DFT results

With OFR2, we obtain for ZrMoSeTe3 [P3m1] a density of states within about 0.4 eV of the Fermi energy of 0.360 states/eV per atom.
With r2SCAN+D3(BJ)-ATM, we obtain for a two-dimensional (2D) nanosheet of ZrSSe [Pmn2_1] (3 layers thick) a harmonic mean of the directional hole effective masses of 0.238 m_e.
Calculations on substitutional cobalt on the iron site (CoFe) in FePt6Cu [P4/mmm] (1 in every 4 substituted) with r2SCAN yield a density of states within about 0.4 eV of the Fermi energy of 0.785 states/eV per atom, a spin polarization near the Fermi level of -5.87 %, a net magnetic moment of the simulation cell (spin only) of 16.98 Bohr magnetons and a maximum local spin moment of 3.559 Bohr magnetons.
With WC, we obtain for the (100) surface of SrSnS2 [Pmn2_1] (10.4 Å thick) (remark: doubtful) an ionization energy of 3.6 eV.
With r2SCAN, we obtain for substitutional iron on the manganese site (FeMn) in YMn6Sn6 (Y166) [P6/mmm] (1 in every 18 substituted) a cell length a of 5.662 Å, a cell parameter along the c axis of 9.163 Å, a mean distance between the dopant and its 10 nearest neighbours of 2.802 Å and a lattice volume change on a per-atom basis of -0.892 %.
Calculations on substitutional nickel on the silicon site (NiSi) (site 1 of 2) in 9R perovskite barium metasilicate (doped with 16.7% nickel) with r2SCAN+rVV10+SOC yield a calculated HOMO-LUMO gap of 1.830 eV.
With Stillinger-Weber (force field), we obtain for Zn3SSeTe [Imm2] a GH of 34.41 GPa, a VRH Young's modulus of 91.12 GPa, a νH of 0.324, a polycrystalline longitudinal elastic wave velocity vl of 5.118 km s⁻¹, a polycrystalline transverse sound velocity of 2.611 km s⁻¹ and an elastic Debye temperature θD of 302.6 K.
With r2SCAN, we obtain for the (100) surface of Fe2PdNi2 [P4/mbm] (6.7 Å thick) a density of states within about 0.2 eV of the Fermi energy of 0.714 states/eV per atom, a spin polarization near the Fermi level of -64.41 % and a maximum local spin moment of 3.218 Bohr magnetons.
Calculations on the (10-10) surface of Zr3Co2PtAl3 [P-62m] (12.0 Å film) with r2SCAN yield a WF of 3.8 eV.
Calculations on scheelite-type ScVO4 [I41/a] with HSE06 yield an atomic volume of 10 Å3/atom. In experiments on ScVO4 (I41/amd), the volume is 11.72 Å³/atom (diffraction).
With LDA, we obtain for the (11-20) surface of GaBP2 [P3m1] (8.7 Å thick) (remark: doubtful: it includes the strain energy of another functional's geometry) a γ_surf of 0.6 J/m^2.
Calculations on ZrTi3Au4In8 [I4/mmm] with r2SCAN yield a heat of formation of -0.3 eV atom⁻¹.
Calculations on Sb substituting for Te in MnTe [I-4m2] (1 in 16) with vdW-DF-C09 (remark: doubtful) yield a net magnetic moment of the simulation cell (spin only) of 0.243 Bohr magnetons and a maximum local spin moment of 4.133 Bohr magnetons.
With r2SCAN, we obtain for V2TiMoO8 [Immm] a heat of formation of -2.7 eV atom⁻¹.
Calculations on KAl2NbO6 [C2/c] with MACE-MPA-0+D3(BJ) (machine-learned potential) yield a lowest zone-center optical phonon frequency (negative if imaginary) of -25.73 cm-1.
Calculations on substitutional lead on the tantalum site (PbTa) (next to 4 N and 2 O) in TaNO [C2/m] (1 in every 16 substituted) with optPBE-vdW (remark: doubtful: it includes the strain energy of another functional's geometry) yield an energy of substitution of 8.4 eV.
With HSE06, we obtain for KLi2LuSb2 [P-3m1] a calculated largest spacing between adjacent energy levels near the Fermi level of 1.165 eV and a calculated HOMO-LUMO gap of 1.165 eV.
With r2SCAN, we obtain for the (010) surface of MgMnBi2S4Cl2 [C2/m] (7.7 Å film) (remark: not the ground state) a net magnetic moment μ of 0.5 μB/atom.
Calculations on WMoS3Se [Pmc2_1] with HSE06+D3(BJ) yield a calculated largest spacing between adjacent energy levels near the Fermi level of 1.431 eV and a calculated HOMO-LUMO gap of 1.431 eV.
With mBEEF, we obtain for the (11-20) surface of AgCu2 [P3_112] (8.4 Å thick) a WF of 4.4 eV.
Calculations on PtAgCu2 [P4/mmm] with r2SCAN yield a cell length a of 2.821 Å, a cell parameter along the c axis of 6.979 Å, a density of 12.86 g/cm3, a mean nearest-neighbor separation of 2.629 Å and a shortest interatomic distance of 2.607 Å.
With PBEsol, we obtain for substitutional bismuth on the germanium site (BiGe) in CaB2GeO6 [R-3] (1 in every 4 substituted) an energy of substitution of 3.3 eV.
With r2SCAN, we obtain for the (101) surface of Fe3Co2Pd [P4/mmm] (10.4 Å thick) a WF of 4.3 eV.
With r2SCAN, we obtain for Ti substituting for Ta in TaAu4 [I4/mmm] (1 in 5) a cell length a of 2.928 Å, a cell parameter along the c axis of 20.34 Å, a mean distance between the dopant and its 12 nearest neighbours of 2.871 Å and a lattice volume change on a per-atom basis of -0.236 %.